Computed values

formula; symmetry; method; remark; bulk/shear modulus ratio; speed of sound (longitudinal) [km/s]; transverse sound velocity [km/s]; average sound velocity [km/s]; Debye temperature T_D [K]; amorphous limit of the lattice thermal conductivity [W/m-K]; lab value
Ba₃ScP₃ (barium scandium phosphide); Pnma, orthorhombic; r2SCAN+rVV10; -; 1.93; 3.93; 2.18; 2.43; 229; 0.46; -
NiS (nickel sulfide); P6₃/m, hexagonal; r2SCAN; metallic, and in good metals electrons carry most of the heat; 3.17; 5.48; 2.58; 2.91; 329; 0.86; NiS (P63/mmc): Debye temperature = 373 K (calorimetric, low-temperature heat capacity)
ZnPtF6; R-3; r2SCAN; -; 1.55; 3.51; 2.07; 2.29; 295; 0.80; -
Y₂Sc₃Sb₂ (yttrium scandium antimonide); C2/m, monoclinic; r2SCAN+rVV10; metallic, and in good metals electrons carry most of the heat; 1.64; 5.00; 2.90; 3.22; 324; 0.68; -
Ti₃V₂Mn₃ intermetallic; Immm, orthorhombic; r2SCAN; metallic, and in good metals electrons carry most of the heat; 1.43; 5.60; 3.37; 3.73; 465; 1.2; -
Cu₅In₂S₇ (copper indium sulfide); C2, monoclinic; r2SCAN; metallic, and in good metals electrons carry most of the heat; 3.36; 4.89; 2.25; 2.54; 281; 0.72; -
NbNiB3; Cmcm; r2SCAN; metallic, and in good metals electrons carry most of the heat; 2.15; 8.12; 4.35; 4.86; 700; 2.2; -
Ti₅GaSb₂ (titanium gallium antimonide); I4/mcm, tetragonal; r2SCAN; metallic, and in good metals electrons carry most of the heat; 1.74; 5.89; 3.36; 3.73; 427; 1.0; -
SrCo₂O₄ (strontium cobalt oxide); Pmmn, orthorhombic; r2SCAN+U; -; 2.19; 6.72; 3.58; 4.00; 527; 1.5; -
Sr3Ir2O9; R-3c; r2SCAN; -; 4.59; 4.03; 1.66; 1.88; 237; 0.74; -
CaTe₃O₈; C2/c, monoclinic; r2SCAN; -; 1.43; 4.73; 2.85; 3.15; 394; 1.0; -
CaMg₂As₂ (calcium magnesium arsenide); P3̄m1, trigonal; r2SCAN; -; 1.35; 5.66; 3.45; 3.81; 398; 0.86; -
Mg₂Pd₂Si (magnesium palladium silicide); C2/c, monoclinic; r2SCAN; metallic, and in good metals electrons carry most of the heat; 3.08; 4.72; 2.25; 2.53; 294; 0.78; -
YIr₆B₅ (yttrium iridium boride); C2/m, monoclinic; r2SCAN; metallic, and in good metals electrons carry most of the heat; 2.45; 5.14; 2.64; 2.96; 377; 1.1; -
AgZn₃InS₅ (silver zinc indium sulfide); P1, triclinic; r2SCAN; -; 2.71; 4.82; 2.39; 2.69; 288; 0.69; -
PtSe (platinum selenide); P4₂/m, tetragonal; r2SCAN; -; 3.28; 4.02; 1.87; 2.11; 232; 0.59; -
La₂MgS₃ (lanthanum magnesium sulfide); P3̄m1, trigonal; r2SCAN; metallic, and in good metals electrons carry most of the heat; 1.97; 5.22; 2.87; 3.20; 335; 0.75; -
Cr₂TaTe₆ (chromium tantalum telluride); C2/m, monoclinic; r2SCAN+rVV10; metallic, and in good metals electrons carry most of the heat; 2.07; 2.68; 1.46; 1.62; 160; 0.34; -
SmAgAs₂ (samarium silver arsenide); Pnma, orthorhombic; r2SCAN; metallic, and in good metals electrons carry most of the heat; 1.74; 4.29; 2.44; 2.72; 292; 0.66; -
Ti₈Cu₃Ag intermetallic; P4/mmm, tetragonal; r2SCAN; metallic, and in good metals electrons carry most of the heat; 2.26; 5.87; 3.10; 3.46; 412; 1.1; -
Nb₄NiGa intermetallic; P4/mcc, tetragonal; r2SCAN; metallic, and in good metals electrons carry most of the heat; 1.78; 6.20; 3.52; 3.91; 459; 1.1; -
LiCrS₂ (lithium chromium sulfide); P3̄m1, trigonal; r2SCAN; -; 1.47; 6.23; 3.72; 4.12; 489; 1.2; -
C18H12Dy2O14; P-1; r2SCAN+rVV10; -; 2.55; 4.48; 2.27; 2.55; 345; 1.0; -
Sc₄RhPt₂Zn intermetallic; R3̄m, rhombohedral; r2SCAN; metallic, and in good metals electrons carry most of the heat; 2.51; 4.79; 2.44; 2.74; 314; 0.80; -
La2MgZn4Si3; P-4m2; r2SCAN; metallic, and in good metals electrons carry most of the heat; 1.55; 5.19; 3.05; 3.39; 376; 0.88; -
La₂Au₄ZnGe₃ (lanthanum gold zinc germanide); P4̄m2, tetragonal; r2SCAN; metallic, and in good metals electrons carry most of the heat; 2.68; 3.76; 1.88; 2.10; 228; 0.55; -
YCr₂MoO₆ (yttrium chromium molybdenum oxide); R3, rhombohedral; r2SCAN+U; -; 2.28; 7.16; 3.77; 4.21; 561; 1.6; -
Sr₂LaRh intermetallic; P4/nmm, tetragonal; r2SCAN; metallic, and in good metals electrons carry most of the heat; 2.03; 2.93; 1.60; 1.78; 155; 0.29; -
langasite-type Ba₃Zn₃(TeO₆)(PO₄)₂; -; r2SCAN; -; 2.39; 5.17; 2.68; 3.00; 367; 0.99; -
C15H22O3; P1; r2SCAN+rVV10; -; 1.90; 4.03; 2.24; 2.50; 368; 1.2; -
V₆GaSi (vanadium gallium silicide); Pm3̄, cubic; r2SCAN; metallic, and in good metals electrons carry most of the heat; 2.52; 6.81; 3.47; 3.88; 490; 1.4; -
Tl₂ZnSnTe₄ (thallium zinc tin telluride); I4̄2m, tetragonal; r2SCAN+rVV10; -; 1.75; 2.61; 1.49; 1.65; 156; 0.31; -